Compound; Symmetry; System; Method; Result; experimental value
Sr2TiMnO6; Fm-3m; -; DFT-LDA; atomic volume 10.9 Å3/atom; -
face-centered cubic zinc metal; -; -; PET-OMAD-S (machine-learned potential); "C11 126.4 GPa; C12 76.91 GPa; C44 -13.45 GPa"; -
CoNi4Si10 (cobalt nickel silicide); I4/m; 5 GPa; GFN1-xTB (tight binding); atomic volume 14.0 Å3/atom; -
rock-salt titanium(IV) carbide; Fm-3m; 12 GPa; DFT (PBEsol); atomic volume 9.5 Å3/atom; TiC (Fm-3m) at ambient pressure: volume 10.13 Å³/atom (diffraction)
Sn2Pb3CGe4; R3m; -; DFT (PBEsol); heat of formation 0.49 eV/atom; -
molybdenum diboride (MoB2); P63/mmc; 8 GPa; DFT (PBEsol); atomic volume 8.8 Å3/atom; MoB2 (P6/mmm) at ambient pressure: volume 8.36 Å³/atom (diffraction)
CuMn2AsSe4; Cm; -; mBJ; maximum atom-resolved spin moment 4.177 Bohr magnetons; -
MgV6As3P; P-6m2; -; DFT (PBE); atomic volume 14.8 Å3/atom; -